tetragonal strontium tin oxide(100) surface [No. 140] | DFT-r2SCAN | surface energy 1.36 J/m2
Al2Te2Se [No. 44] | r²SCAN+rVV10 | mean linear thermal expansion at 300 K in the full quasi-harmonic approximation by r2SCAN 9.1 10⁻⁶/K | share of the positive part of the expansion at 300 K that modes with a negative Grüneisen parameter cancel, by r2SCAN 0.00 %
NbCoB2 [No. 62] | DFT-PBEsol | bulk modulus 301 GPa
MnFeSi2 [No. 4] | DFT-r2SCAN | formation energy -0.29 eV/atom
NiRhP [P4/nmm] | DFT-r2SCAN | density 9.00 g/cm³ | energy above competing phases -24 meV/atom | cohesive energy 5.20 eV/atom | states at Fermi level 0.12 per eV per atom
MgCdZn2Te4 [No. 121] | AMSET (on r²SCAN's bands) | mobility of electrons in the cell 397.7 cm²/(V s) | mobility of holes in the cell 43.0 cm²/(V s)
VPt3 [No. 221] | DFT-r2SCAN | largest atomic moment 1.69 μB | magnetisation 0.27 T | size of the spin polarisation at Fermi level 62 % | lead of parallel spins over the best other order 40.9 meV per magnetic atom [measured: saturation moment per atom 0.025 μB (4.2 K, high-field magnetization to 150 kOe); VPt3 (phase not stated): ordered moment 1 μB (for V, 1.7 K, atomically ordered)]
RbLiCl2 [Cmcm] | DFT-HSE06 | theoretical least direct gap 6.61 eV